Simulation summary

Within vdW-DF-cx, gamma-MgH2 [Pbcn, No. 60] (+2% biaxial (001) strain at constant perpendicular cell length) is found to have an electron effective mass m* of 0.51 m_0.
Within PBE+D4, cubic BN [F-43m, No. 216] (uniaxial [111] strain of +3%) is found to have a cell volume per atom of 6 A^3/atom. As measured, unstrained BN (F-43m) has a volume of 5.91 Å³/atom (diffraction).
rhombohedral NaBiSe2 [R3m, No. 160] was studied in MACE-MPA-0 (machine-learned potential), where its cell volume per atom equals 35 A^3/atom.
orthorhombic W2MoO9 [Cmmm, No. 65] was studied in PBEsol, where its heat of formation equals -2.1 eV/atom.
AgAlSeS [I212121] was studied in MACE-MPA-0 (machine-learned potential), where its cell volume per atom equals 24 A^3/atom.
Within PBE, rhombohedral CaTiNP [R3m, No. 160] is found to have a D_calc of 3.661 g/cm^3, an average nearest-neighbor distance of 2.338 Å, a lattice constant a of 3.337 Å, a lattice constant c of 18.76 Å and an avg. NN distance at the Ti site (3 neighbors) of 2.184 Å.
Within PBEsol, a two-dimensional (2D) nanosheet of NiIBr (+2% in-plane biaxial strain) (remark: doubtful) is found to have a CBM depth below vacuum of 4.8 eV.
monoclinic CoPtSi2 [Pm, No. 6] was studied in r2SCAN, where its average DOS within approximately ±0.4 eV of the Fermi level equals 0.208 states/eV per atom.